[a Pourbaix diagram (r²SCAN, with tabulated energies of ions and oxides)] tetragonal V4Ta11 (P42/mnm, No. 136), pH: 7: ΔG_pbx (pH 7, 1.23 V) = 9.34 eV/atom, proportion of atoms other than O and H forming aqueous or gaseous species at 1.23 V and pH 7 = 0.00 %, volume of O-bearing solid corrosion products normalized to the volume of material consumed (pH 7, 1.23 V) = 3.0
[r²SCAN] Hg12Cd11AuO24 (C2/m): bulk elastic modulus = 56 GPa
[r²SCAN] RhAsSe (P213), neutral Se vacancy: change in net magnetic moment per vacancy = 0.00 Bohr magnetons
[r²SCAN+rVV10] MgZn2In (P4/mmm), no spin: atomic volume = 18 Å³/atom
[r²SCAN+rVV10] LuCrB4 (Pbam): elongation of the crystal's equilibrium form = 1.04, flatness of the Wulff polyhedron = 1.03, fraction of the Wulff shape covered by the predominant {hkl} family = 35 %, surface energy weighted by Wulff facet area fractions = 3.16 J/m2, formation energy at a particle size of 5 nm = -0.517 eV/atom, Wadell sphericity of the Wulff polyhedron = 0.94
[HSE06] tetragonal Hf2Ba3O7 (I4/mmm, No. 139): calculated Eg = 5.2 eV
[r²SCAN] tetragonal SnHf3 (I4/mmm, No. 139), (100) face: electron work function = 4.0 eV
[band alignment (HSE06, as a correction to r²SCAN+rVV10)] tetragonal VMg4O5 (I4/m, No. 87), (001) face: lower of the HSE06 electron and hole injection barriers from CdTe = -2.95 eV, HSE06 valence band offset (hole barrier) from CdTe at the most stable surface = -2.95 eV, ΔEc relative to CdTe (HSE06, most stable surface) = 4.70 eV
[G₀W₀@r²SCAN] orthorhombic SnHfO4 (Cmmm, No. 65): calculated difference between the direct and fundamental G0W0 band gaps without excitonic effects = 0.00 eV
[r²SCAN] tetragonal Hf3Si2 (P4/mbm, No. 127): elongation of the crystal's equilibrium form = 1, flatness of the Wulff polyhedron = 1.02, surface energy weighted by Wulff facet area fractions = 2.183 J/m2, formation energy at a particle size of 5 nm = -0.539 eV/atom, Wadell sphericity of the Wulff polyhedron = 0.96
[the study of a defect in HSE06 (with r²SCAN's lattice and size correction)] triclinic Zr3Er4O12 (P-1, No. 2), Zr-site Nb (remark: 4f levels left out): defect acceptor charge transition level (CTL) relative to EV from the HSE06 hybrid functional = 5.19 eV, depth of the deepest CTL from the closest band edge (HSE06 hybrid functional) = 1.98 eV
[r²SCAN] hexagonal Zn4Mg6La (P-6m2, No. 187): magnetic moment = 0.0 μB/atom